Simulation summary

With r2SCAN meta-GGA, we obtain for In6Se7 [P2_1/m] (-1.6% [010] uniaxial strain) an energy relative to the unstrained cell of 1.434 meV/atom and a uniaxial stress, positive in tension of -1.071 GPa.

Calculations on Pb5S4Se [C2/m] ((001)-plane biaxial strain: +3%) with r2SCAN meta-GGA yield a longest distance from S to its first shell of neighbours of 3.081 Å and a strain normal to the (001) plane of -2.114 %.

With DFT (PBE), we obtain for Pb3Si [P-4m2] a density of states within about 0.2 eV of the Fermi level of 0.292 states/eV per atom and a mean Fermi velocity of 5.945 10⁵ m/s.

With HSE06@PBE, we obtain for a sheet of Sb2SeTe2 (-1% uniaxial strain along a shortest lattice vector) a computed band gap of 1.14 eV.

Calculations on In5NP2As2 [R3m] with DFT (PBE) yield an energy of formation of -0.05 eV/atom.

With DFT-LDA, we obtain for cubic BiRb3 a density of states within about 0.2 eV of the Fermi level of 0.031 states/eV per atom.

With revPBE, we obtain for NaLaS2 (sodium lanthanum sulfide) [R-3m] a mean electron mass of 0.71 m_e.

With DFT (PBEsol), we obtain for alpha-tungsten trioxide [P4/nmm] a volume of 13.9 Å³/atom. As measured, it has a volume of 13.83 Å³/atom (diffraction).